Computed values

When O8 Ti1 Zr3 [I-42m] is calculated with r2SCAN, the heat of formation is -3.62 eV per atom.

When Fe1 Sc2 Si1 [F-43m] is calculated with r²SCAN+rVV10, the heat of formation is -0.19 eV per atom.

When Cu1 Rb1 Se1 Si1 Te2 [C222_1] is calculated with r²SCAN+rVV10, the heat of formation is -0.51 eV per atom.

When Na26 Nb7 O32 Sc1 [P1] is calculated with r2SCAN, the heat of formation is -2.34 eV per atom.

We ran r2SCAN on Ba1 O6 Ru2 [P-31m] and found that its heat of formation is -1.67 eV per atom.

When Ce1 La1 O5 Ti1 [P2_1/m] is calculated with r2SCAN, the heat of formation is -3.64 eV per atom.

When Ca2 Pt1 [I4/mcm] is calculated with r²SCAN+rVV10, the heat of formation is -0.72 eV per atom.

When Ir1 Rh1 Sb1 [Pnma] is calculated with r2SCAN, the heat of formation is -0.09 eV per atom.

When Y3MgN [Pm-3m] is calculated with r2SCAN, the heat of formation is -0.83 eV per atom.

We ran r²SCANh on Cu8Cd7PdAl8S24 [Cm] and found that its heat of formation is -0.89 eV per atom.

We ran r2SCAN on B6 Bi4 Hf12 Pb5 [P-62m] and found that its heat of formation is -0.48 eV per atom.

We ran r²SCAN+rVV10 on Bi1 Co3 Sn1 [Pnma] and found that its heat of formation is 0.26 eV per atom.

We ran HSEsol on Mg1 Te3 Zn2 [Cc] and found that its heat of formation is -0.72 eV per atom.

We ran r²SCAN+rVV10 on Ir6 K1 Na1 Si6 Sr2 [P4mm] and found that its heat of formation is -0.77 eV per atom.

When C4 Ir1 N4 Y1 [I4/m] is calculated with r²SCAN+rVV10, the heat of formation is -0.28 eV per atom.

When Ag1 Al2 Li1 O8 Zn4 [P2_1] is calculated with r2SCAN, the heat of formation is -2.06 eV per atom.

When Cs2SnTe3 [P-1] is calculated with r2SCAN, the heat of formation is -0.89 eV per atom.

When Cl1 Li1 O3 U1 [Imma] is calculated with r²SCAN+D4, the heat of formation is -2.84 eV per atom.

We ran OFR2 on Cu1 N3 Ti4 Zn1 [Cm] and found that its heat of formation is -1.34 eV per atom.

When Hf(CN2)2 [C2/c] is calculated with r2SCAN, the heat of formation is -0.62 eV per atom.

When Al1 O3 Sc1 [Pnma] is calculated with r2SCAN, the heat of formation is -3.56 eV per atom.

When O4 Si1 Th1 (thorite, I41/amd) is measured, the formation enthalpy is -2117.5 kJ/mol (298.15 K). When O4 Si1 Th1 [I4_1/a] is calculated with r2SCAN, the heat of formation is -3.58 eV per atom.

We ran r2SCAN on Ti2V2AlC3 MAX phase and found that its heat of formation is -0.79 eV per atom.

Measurements on Ca2 N2 Zn1 (I4/mmm) find a formation enthalpy of -0.7854 eV/atom (powder, high-temperature oxide melt drop solution calorimetry). We ran r²SCAN+rVV10 on Ca2 N2 Zn1 [I4/mmm] and found that its heat of formation is -0.91 eV per atom.